According to PET-OMat-S (machine-learned potential), Pt2Pd2Zn [Immm, #71] has an atomic volume of 15 Å^3/atom.

At the MACE-MPA-0 (machine-learned potential) level, Y2Rh3Cu [R-3m] shows an atomic volume of 18 Å^3/atom.

At the r²SCAN+SOC level, TaAu2Ga [Cmmm] shows a DOS near E_F (about ±0.4 eV) of 0.445 states/eV per atom.

According to MS0, 1T-HfS2 (+1.2% uniaxial strain along [1-100]) has a calculated bandgap energy of 1.3 eV. When unstrained HfS2 (CdI2-type layered hexagonal, P-3m1) is measured, the band gap is 2.01 eV (single crystal, 300 K, optical absorption).